Computed values

BaCaTi$_2$O$_6$ (R3m), lattice fixed to that of BaSrTi$_2$O$_6$ | r2SCAN0 | computed E$_g$^dir 4.850 eV
orthorhombic Tl-2201 (Cmce), (001) plane strained biaxially by -1.6% | DFT (PBE) | average DOS within approximately ±0.4 eV of the Fermi level 0.140 states/eV per atom | energy relative to the unstrained structure 4.090 meV per atom
ZrTiSe$_4$ (P2/m) | r2SCAN+D3(BJ) | cell volume per atom 23.7 Å3/atom; vs experiment: volume 23.13 Å³/atom (diffraction)
InGa$_2$Al$_2$P$_5$ (Imm2) | DFT-LDA | hole conductivity effective mass (directional harmonic mean) 0.256 m_e